First-principles data

hcp Sr in P63/mmc by DFT-r2SCAN => cell volume per atom 57.1 Å3/atom [lab value: Sr (Fm-3m): volume 56.32 Å³/atom (diffraction)]
layered hexagonal ScN by PET-OMAD-S+D3(BJ) (machine-learned potential) => cell volume per atom 12.8 Å3/atom [lab value: ScN (Fm-3m): volume 10.94 Å³/atom (diffraction)]
hexagonal SiGe in P-6m2, -1.6% biaxial strain in the (0001) plane by Tersoff (force field) => cell volume per atom 20.8 Å3/atom
gamma-GeTe by DFT (LDA) (remark: doubtful) => cell volume per atom 25.0 Å3/atom [lab value: GeTe (Fm-3m): volume 27.16 Å³/atom (diffraction)]
L12 PdCu3 in Pm-3m, +1% biaxial strain in the (001) plane by PET-OMat-S (machine-learned potential) => cell volume per atom 12.8 Å3/atom [lab value: unstrained PdCu3 (Pm-3m): volume 12.56 Å³/atom (diffraction)]
trigonal Cs4RhAuC4 in P-3m1 by DFT-PBE => cell volume per atom 30.2 Å3/atom
trigonal Pb3HfZrTiO9 in P3m1 by revPBE => cell volume per atom 14.3 Å3/atom
trigonal PdPtSbBi in P3m1 by DFT-PBE => cell volume per atom 22.8 Å3/atom
rhombohedral Sn2Si3C5 in R3m by DFT-PBE => cell volume per atom 12.8 Å3/atom
hexagonal Sr2Zn5Cd5 in P-6m2 by PW91 => cell volume per atom 21.2 Å3/atom
rhombohedral MgZnO2 in R-3m by SevenNet-l3i5 (machine-learned potential) => cell volume per atom 9.9 Å3/atom
Ta5MoN6 in Pmm2 by DFT-PBEsol => cell volume per atom 10.5 Å3/atom
HfTi3O8 in Pmmm by MACE-MPA-0 (machine-learned potential) => cell volume per atom 11.2 Å3/atom
cubic PdNi in Fd-3m by SevenNet-l3i5 (machine-learned potential) => cell volume per atom 13.4 Å3/atom
rhombohedral Sc4In3N7 in R-3m, R-3m order with 14% unlike pairs by DFT-PBE => cell volume per atom 12.2 Å3/atom
orthorhombic Ir2PtNi in Pmmm by DFT-r2SCAN => cell volume per atom 13.7 Å3/atom
cubic AuGa3 in Pm-3n, at 10 GPa by r2SCAN+SOC => cell volume per atom 15.9 Å3/atom
monoclinic Na2LiCo3O6 in C2/m, -3% biaxial strain in the (001) plane by DFT-PBE => cell volume per atom 8.9 Å3/atom
trigonal ScBN2 in P3m1 by DFT-PBE => cell volume per atom 10.3 Å3/atom
NiAs-type PtBi in P63/mmc by DFT-PBEsol => cell volume per atom 22.6 Å3/atom [lab value: volume 22.13 Å³/atom (diffraction)]
orthorhombic La2WO6 in P212121, +2% uniaxial strain along [010] by DFT-PBEsol => cell volume per atom 14.7 Å3/atom [lab value: unstrained La2WO6 (Pmn21): volume 15.04 Å³/atom (298 K, diffraction)]
rhombohedral LiScTe2 in R3m by DFT-PBE => cell volume per atom 34.1 Å3/atom
B2 CdLa by r2SCAN+SOC => cell volume per atom 30.4 Å3/atom [lab value: volume 29.89 Å³/atom (diffraction)]
orthorhombic MgFeF4 in Cmmm, -1.5% uniaxial strain along [001] by PET-OMat-S (machine-learned potential) => cell volume per atom 12.0 Å3/atom
monoclinic CSi3O8 in C2/m by DFT-PBEsol => cell volume per atom 7.6 Å3/atom
monoclinic Pb2SO5 in C2/m by DFT-r2SCAN => cell volume per atom 15.7 Å3/atom [lab value: volume 15.61 Å³/atom (diffraction)]
orthorhombic GeSi2O6 in C222, +0.5% uniaxial strain along [010] by DFT-PBEsol => cell volume per atom 14.7 Å3/atom
Al2NP in R3m by DFT-PBE => cell volume per atom 15.3 Å3/atom
orthorhombic MgCd2Se3 in Cmc21 by PET-OMat-S (machine-learned potential) => cell volume per atom 28.9 Å3/atom
Ba3Mo2O7 in I4/mmm, -2% biaxial strain in the (110) plane by vdW-DF-cx => cell volume per atom 14.1 Å3/atom
tetragonal Hf2ZrTiO8 in I-42m by DFT-PBEsol => cell volume per atom 10.8 Å3/atom
triclinic Mg2Zn2Si4P3N5 in P1, -2% uniaxial strain along [100] by PET-OMat-S (machine-learned potential) => cell volume per atom 13.7 Å3/atom